DFT results

1. cadmium hafnium oxide (Cd6HfO8) (Fm-3m, #225): DFT-PBEsol bulk modulus 126 GPa
2. BaLaSn2Ge2 (P-3m1): DFT-HSE06 computed band gap 0.00 eV
3. AgZnScSe3 (Cm): vdW-DF-cx (remark: doubtful: it includes the strain energy of another functional's geometry) formation energy -0.79 eV/atom
4. rhombohedral barium titanium oxide, under biaxial strain of +1% in the (10-10) plane: DFT-r2SCAN lowest optical phonon at the zone centre (negative if imaginary) 136.9 cm⁻¹, mean lattice thermal conductivity at 300 K 5.958 W/(m K), lattice thermal conductivity across the c axis at 300 K 6.217 W/(m K), lattice thermal conductivity along the c axis at 300 K 5.440 W/(m K), mean lattice thermal conductivity at 300 K with a single isotope of each element 5.981 W/(m K); vs measured: unstrained BaTiO3 (P4mm): thermal conductivity 2.9 W/(m K) (322 K), thermal conductivity 5 W/(m K) (single crystal, in the basal plane, 300 K, steady state), thermal conductivity 2.7 W/(m K) (single crystal, along c, 295 K, scanning thermal microscopy)
5. lanthanum zirconium scandium germanide (La2ZrScGe2) (Immm, #71): optB88-vdW density of states within about 0.2 eV of the Fermi level 1.431 states/eV per atom
6. magnesium aluminum oxide spinel (Fd-3m, #227), under biaxial strain of -0.8% in the (111) plane: rigid-ion Morse (force field) energy relative to the unstrained cell 1.561 meV/atom, mean in-plane stress, positive in tension -3.371 GPa
7. Li3Lu2ScPt3Sn3 (Imm2): DFT-PBEsol computed smallest direct gap 0.824 eV
8. Al4NPSbAs (I-4, #82): PET-OMat-S (machine-learned potential) elastic constant C44 60.08 GPa, Poisson's ratio (Hill average) 0.274, longitudinal speed of sound in a polycrystal 6.264 km/s, transverse speed of sound in a polycrystal 3.496 km/s, elastic Debye temperature 427.9 K
9. francium potassium yttrium iodide (Fr2KYI6) (Fm-3m, #225): DFT-HSE06 computed band gap 4.34 eV
10. B4NP2As (Cm, #8): DFT-HSE06 computed band gap 1.09 eV
11. strontium zinc gallium silicide (SrZn2GaSi) (I4mm, #107): DFT-HSE06 computed band gap 0.00 eV
12. lithium bismuth antimonide (Li12BiSb3) (Pm-3m, #221): DFT (LDA) formation energy -0.68 eV/atom